Computed values

Task: estimate the GLLB-SC result for a thin film exposing the (0001) face of MgSnO₃ (magnesium metastannate) (~10 Å thick).
Answer: calculated minimum direct energy gap 5.863 eV

Q: What does PET-OMAD-S (machine-learned potential) give for monoclinic ClPPbSn [No. 10]?
A: The V/N is 26 Å^3/atom.

Q: What does DFT (r2SCAN) give for triclinic Ge₂MgO₅ [No. 2] (remark: doubtful)?
A: The orientationally averaged effective hole mass (harmonic average) is 2.918 m_0.

Task: estimate the PBE+D4 result for a thin film exposing the (001) face of AsCuS (approx. thickness 11 Å, Ag instead of the outermost As).
Answer: electron work function 4.4 eV

Q: What does DFT (r2SCAN) give for the point defect Pb_Zr (3-fold site) in hexagonal MoN₂Zr [No. 174] (16.7% Pb-doped)?
A: The unit-cell parameter a is 5.339 Å, the unit-cell parameter c is 5.797 Å, the average of the 3 shortest interatomic distances from the doping site is 2.421 Å and the atomic volume change ΔΩ/Ω_0 is 2.262 %.

Task: estimate the SevenNet-0 (machine-learned potential) result for the tetragonal H₄Li₄Rh (001) surface [No. 87] (8.1 Å thin film).
Answer: surface energy per unit area 0.5 J/m^2

Q: What does DFT (LDA) give for the point defect Fe_Pd in face-centered cubic palladium (1 of 27 replaced) (remark: doubtful)?
A: The N(E) within ~0.4 eV of E_F is 1.680 states/eV per atom.

Task: estimate the DFT-PBE result for the hexagonal AsW (101̄0) surface [No. 186] (5.2 Å thin film).
Answer: surface energy per unit area 0.6 J/m^2

Q: What does DFT-PBEsol give for the neutral point defect Va_In (next to 2 As and 2 P) in orthorhombic As₅Ga₃In₃P [No. 25] (24-site supercell, all Δμ = 0 relative to the elemental phases) (remark: doubtful)?
A: The formation energy E_f is 3.2 eV.

Q: What does PET-OMat-S+D3(BJ) (machine-learned potential) give for Al substituting for Sc in Sc2InN3 [Immm] (1 in 10)?
A: The substitution energy E_sub is 2.2 eV.

Task: estimate the DFT-PBE result for the orthorhombic Al₂N₃Ru (010) surface [No. 59] (8.3 Å thin film).
Answer: electron work function 3.9 eV

Q: What does PBE+D3 give for the neutral point defect Seᵢ in hexagonal ordered AlSe₀.₅S₀.₅ [No. 187] (32-site supercell, all Δμ = 0 relative to the elemental phases)?
A: The formation energy E_f is -0.1 eV.

When Mg0.5Zn0.5O (alloy, P63mc) is measured, the band gap is 4.5 eV (film).
Q: What does HSE06@PBE give for the trigonal ordered Mg₀.₅Zn₀.₅O (112̄0) surface [No. 156] (6.6 Å thin film)?
A: The calculated band gap is 3.9 eV.

Q: What does DFT-PBE give for the tetragonal AsBaFe₂P (100) surface [No. 107] (5.8 Å thin film) (remark: doubtful)?
A: The N(E) within ~0.2 eV of E_F is 1.235 states/eV per atom.

Task: estimate the PET-OMAD-S (machine-learned potential) result for a neutral Bi vacancy in In2Bi [P63/mmc] (36-atom cell, In-rich).
Answer: formation energy E_f 0.7 eV

Task: estimate the hybrid DFT (HSE06) result for hexagonal ordered W₀.₅Mo₀.₅SeTe [No. 187].
Answer: calculated largest E_g near the Fermi energy 0.586 eV and calculated gap between the highest occupied and lowest unoccupied levels 0.586 eV